DFT results

With DFT (PBEsol), we obtain for Zn3Y2Mn [P4/mmm, tetragonal] an atomic volume of 18.8 A^3/atom.
Calculations on HfTi3Mo2Pt2 [I4mm, tetragonal] with MACE-MPA-0 (machine-learned potential) yield an atomic volume of 16.4 A^3/atom.
With HSE06 hybrid DFT, we obtain for Sc2HfMn [P4/mmm, tetragonal] (remark: doubtful) an atomic volume of 22.5 A^3/atom.
Calculations on TaMoCo6 [P4/mmm, tetragonal] with r2SCAN meta-GGA yield an atomic volume of 11.4 A^3/atom.
In experiments on unstrained FeNbF6 (R-3), the volume is 14.92 Å³/atom (diffraction). Calculations on FeNbF6 [Fm-3m, cubic] (-1% equibiaxial strain in (001)) with PET-OMat-S (machine-learned potential) yield an atomic volume of 16.8 A^3/atom.
With SevenNet-0+D3(BJ) (machine-learned potential), we obtain for Sb2OSTe [C2/m, monoclinic] an atomic volume of 23.8 A^3/atom.
With DFT (PBEsol), we obtain for Pb4CdSTe4 [R-3m, rhombohedral] (uniaxial strain ∥ [1-100]: +2%) an atomic volume of 30.6 A^3/atom.
Calculations on Ag2TlPBr6 [R-3, rhombohedral] with optPBE-vdW yield an atomic volume of 31.9 A^3/atom.
With PET-OMat-S (machine-learned potential), we obtain for La4AuAl [P4/mmm] (remark: doubtful: it relaxed to a cell whose proportions differ from the given one's by over 8%) an atomic volume of 30.6 A^3/atom.
With DFT (PBEsol), we obtain for Pb2MgCrO6 [I4/m, tetragonal] an atomic volume of 11.5 A^3/atom.
With HSE06 hybrid DFT, we obtain for CsCl-type RhAl an atomic volume of 13.1 A^3/atom.
Calculations on Sr4ZnTl [P4/mmm, tetragonal] with HSE06 hybrid DFT yield an atomic volume of 40.2 A^3/atom.